Calculated properties

revTPSS gives tetragonal InNbRh2 (space group No. 139) a volume per atom of 15.8 Å³/atom.
rev-vdW-DF2 gives orthorhombic AgBr (space group No. 63) a volume per atom of 22.8 Å³/atom. As measured, AgBr (Fm-3m) has a volume of 24.04 Å³/atom (diffraction).
r2SCAN+rVV10 gives rhombohedral SbB3S6 (space group No. 146) a volume per atom of 17.7 Å³/atom.
r2SCAN gives γ-MoC (space group P-6m2) a volume per atom of 10.3 Å³/atom.